Simulation summary

Q: What does r2SCAN give for CoRh2Se4 (C2/m)?
A: The largest local moment is 2.19 μ_B, the μ_0M_s is 0.00 T and the magnetic energy difference ΔE = E_other − EFM (lowest-energy other order) is -82 meV per magnetic atom.

Q: What does r²SCAN+rVV10 give for Cs3Gd2Cl9 (P-3m1) (remark: the magnetic order is undecided)?
A: The largest local moment is 6.93 μ_B, the μ_0M_s is 0.00 T and the magnetic energy difference ΔE = E_other − EFM (lowest-energy other order) is 0.0 meV per magnetic atom.

Task: estimate the r²SCAN+U result for PbCuMn2O6 (Cmmm).
Answer: largest local moment 2.82 μ_B, μ_0M_s 0.53 T, magnitude of the spin polarization at the Fermi level 99 % and magnetic energy difference ΔE = E_other − EFM (lowest-energy other order) -39 meV per magnetic atom

Task: estimate the r2SCAN result for FeOs (Pm-3m).
Answer: largest local moment 2.84 μ_B, μ_0M_s 0.00 T, magnitude of the spin polarization at the Fermi level 0.0 % and magnetic energy difference ΔE = E_other − EFM (lowest-energy other order) -125 meV per magnetic atom

Task: estimate the r²SCAN+U result for La4Co3O10 (Fmm2) (remark: the magnetic order is undecided).
Answer: largest local moment 2.25 μ_B, μ_0M_s 0.39 T, magnitude of the spin polarization at the Fermi level 100 % and magnetic energy difference ΔE = E_other − EFM (lowest-energy other order) 0.0 meV per magnetic atom

Task: estimate the r2SCAN result for KV2F6 (Fm-3m).
Answer: largest local moment 1.91 μ_B, μ_0M_s 0.46 T, magnitude of the spin polarization at the Fermi level 100 % and magnetic energy difference ΔE = E_other − EFM (lowest-energy other order) 4 meV per magnetic atom

Q: What does PBE give for K4EuSi2Te6 (R3)?
A: The largest local moment is 6.87 μ_B, the μ_0M_s is 0.17 T and the magnetic energy difference ΔE = E_other − EFM (lowest-energy other order) is 0.0 meV per magnetic atom.

Task: estimate the r2SCAN result for Ba3Ir2O9 (R-3m).
Answer: largest local moment 0.92 μ_B, μ_0M_s 0.00 T and magnetic energy difference ΔE = E_other − EFM (lowest-energy other order) -139.1 meV per magnetic atom

Q: What does r²SCAN+U give for LiMn3Cr2O8 (P1) (remark: the magnetic order is undecided)?
A: The largest local moment is 3.97 μ_B, the μ_0M_s is 0.64 T and the magnetic energy difference ΔE = E_other − EFM (lowest-energy other order) is -9.6 meV per magnetic atom.

Q: What does r2SCAN give for MnFeCo2 (Fm-3m)?
A: The largest local moment is 3.15 μ_B, the μ_0M_s is 2.31 T, the magnitude of the spin polarization at the Fermi level is 21 % and the magnetic energy difference ΔE = E_other − EFM (lowest-energy other order) is 259 meV per magnetic atom.

As measured, FeO (Fm-3m) has an ordered moment of 4.03 μB (for Fe, for the composition Fe₀.₉₉O, at 8 K, by neutron diffraction, on a powder).
Q: What does r²SCAN+U give for iron monoxide (FeO) (Fddd)?
A: The largest local moment is 3.32 μ_B, the μ_0M_s is 0.00 T and the magnetic energy difference ΔE = E_other − EFM (lowest-energy other order) is -80 meV per magnetic atom.

Task: estimate the r²SCAN+U result for RbK2Mn2F7 (I4/mmm).
Answer: largest local moment 4.22 μ_B, μ_0M_s 0.00 T and magnetic energy difference ΔE = E_other − EFM (lowest-energy other order) -26 meV per magnetic atom

Q: What does PBE give for NiFeS4 (P21/c)?
A: The largest local moment is 0.90 μ_B, the μ_0M_s is 0.00 T, the magnitude of the spin polarization at the Fermi level is 0.0 % and the magnetic energy difference ΔE = E_other − EFM (lowest-energy other order) is -38 meV per magnetic atom.

Q: What does r2SCAN give for Co3Rh (P63/mmc)?
A: The largest local moment is 2.03 μ_B, the μ_0M_s is 1.61 T, the magnitude of the spin polarization at the Fermi level is 63 % and the magnetic energy difference ΔE = E_other − EFM (lowest-energy other order) is 117 meV per magnetic atom.

Q: What does r2SCAN give for Mn4SnBi3 (Pmm2)?
A: The largest local moment is 4.01 μ_B, the μ_0M_s is 0.93 T, the magnitude of the spin polarization at the Fermi level is 27 % and the magnetic energy difference ΔE = E_other − EFM (lowest-energy other order) is 95 meV per magnetic atom.

Task: estimate the r²SCAN+rVV10 result for AgBi2F12 (P-1).
Answer: largest local moment 0.60 μ_B, μ_0M_s 0.00 T and magnetic energy difference ΔE = E_other − EFM (lowest-energy other order) -2 meV per magnetic atom